Simulation summary

compound & symmetry & case & theory & remark & result & experiment \\
\hline
Rb2LiHgF6 & Fm-3m & - & rev-vdW-DF2 & - & density of states within about 0.4 eV of the Fermi level 0.460 states/eV per atom & - \\
lanthanum nickel silicide LaNi$_6$Si$_4$ & P$\bar{6}$m2 & neutral Ni vacancy defect (12-fold site), 33 atoms per supercell & optPBE-vdW & - & density of states within about 0.4 eV of the Fermi level 0.584 states/eV per atom & - \\
LaPt2B & P3212 & Ba substituting for La, 1 in 9 & DFT (r2SCAN) & - & substitution energy 1.43 eV & - \\
intermetallic Au$_3$CuIn(001) slab & P2$_1$/c & 16.6 Å slab & r2SCAN+SOC & - & work function 4.59 eV & - \\
gallium aluminum antimonide Ga$_5$AlSb$_6$ & Pmm2 & neutral interstitial O, 24 atoms per supercell & mBEEF & - & calculated widest gap near the Fermi level 0.512 eV; calculated gap between filled and empty levels 0.512 eV & - \\
orthorhombic CoMnGe & - & - & PBEsol+SOC & - & net moment 1.20 μB/atom & net moment = 1.38 μB/atom \\
Ba3Nb2CrO9 & P-3m1 & - & PBEsol+DMFT & - & largest lasting moment of a d shell in the paramagnet 2.792 μB; largest instantaneous moment of a d shell 2.957 μB & - \\
hafnium niobium nitride Hf$_3$NbN$_4$ & R$\bar{3}$m & - & DFT (r2SCAN) & - & energy of formation -1.70 eV/atom & - \\
wolframite TaInO$_4$ & - & Si replacing O (next to 1 In and 2 Ta), 1/16 substitution & DFT (r2SCAN) & - & calculated widest gap near the Fermi level 1.680 eV; calculated gap between filled and empty levels 1.372 eV & - \\
titanium palladium antimonide Ti$_5$PdSb$_2$ & I4/mcm & (101) surface plane, 11.5 Å slab & r2SCAN+SOC & doubtful: it includes the strain energy of another functional's geometry & surface energy 1.59 J/m2 & - \\
intermetallic Y$_6$Co$_2$Zn & Immm & - & r2SCAN+SOC & - & density of states within about 0.4 eV of the Fermi level 0.975 states/eV per atom & - \\
PdPS & Pbcn & two-dimensional crystal, 1-layer & r2SCAN+rVV10 & - & ionization energy 5.98 eV & - \\
intermetallic Mg$_4$In$_3$(0001) slab & P6$_3$/m & 13.2 Å slab & DFT (PBEsol) & - & surface energy 0.49 J/m2 & - \\
TiSbP$_3$ & Pm & - & optB88-vdW & doubtful: it includes the strain energy of another functional's geometry & energy of mixing from TiP4 and TiSb4 in the Cmmm structure 71.36 meV/atom & - \\
intermetallic VCuAl(100) slab & P4/nmm & 7.6 Å slab & DFT (r2SCAN) & - & density of states within about 0.2 eV of the Fermi level 0.577 states/eV per atom & - \\
strontium copper gallium germanide Sr$_2$Cu$_3$Ga$_4$Ge & P$\bar{4}$m2 & In replacing Ge, 1/4 substitution & WC & - & density of states within about 0.4 eV of the Fermi level 0.393 states/eV per atom & - \\